With HSE06, we obtain for Ba₂CaWO₆ (barium calcium tungstate) in I4/m a computed direct band gap of 4.36 eV and a computed band gap including spin-orbit coupling of 4.33 eV. In experiments on Ba2CaWO6 (I4/m), the band gap is 3.6 eV (powder, diffuse reflectance).
Calculations on BaGe2 in Pnma with r2SCAN yield a computed direct band gap of 0.92 eV. In the lab, it shows a band gap of 1.0 eV (orthorhombic).
With HSE06+D3, we obtain for P₄S₃ (phosphorus sesquisulfide) in Pnma a computed direct band gap of 2.83 eV, a density ρ of 2.29 g cm⁻³ and a decomposition energy (negative if stable) of 23 meV per atom. Experimentally, P4S3 (phase not stated) has a density of 2.03 g/cm³ (290 K, orthorhombic).
Calculations on Na₂Zn₂Si₂O₇ in Ama2 with HSE06 yield a computed direct band gap of 5.61 eV.
Calculations on Ag₂GaBO₄ in I4̄ with HSE06 yield a computed direct band gap of 2.47 eV.
With HSE06, we obtain for Ta2AsO6F in Imma a computed direct band gap of 3.03 eV.
With HSE06, we obtain for CuMg₂GaS₄ (copper magnesium gallium sulfide) in Pmn2₁ a computed direct band gap of 3.06 eV, a density ρ of 3.08 g cm⁻³ and a decomposition energy (negative if stable) of 21 meV per atom.
Calculations on CaO in Pm-3m with HSE06 yield a computed direct band gap of 4.83 eV. When CaO (NaCl structure, Fm-3m) is measured, the smallest direct gap is 6.88 eV (2 K, at X).
With PBEsol, we obtain for zinc-blende AlAs in F-43m a computed direct band gap of 1.90 eV. As measured, AlAs (F-43m) has a smallest direct gap of 3.01 eV (300 K).
Calculations on Sr₃UN₄ (strontium uranium nitride) in Fmm2 with HSE06 yield a computed direct band gap of 2.46 eV.
With HSE06+D3, we obtain for cinnabar-type cadmium telluride a computed direct band gap of 1.24 eV, a density ρ of 6.72 g cm⁻³ and a decomposition energy (negative if stable) of 57 meV per atom. Experiment gives CdTe (sphalerite, F-43m) a band gap of 1.5 eV (at Γ) and a density of 5.8569 g/cm³ (298 K, X-ray density).
With r2SCAN, we obtain for AgZn₃GaS₅ (silver zinc gallium sulfide) in P1 a computed direct band gap of 2.17 eV.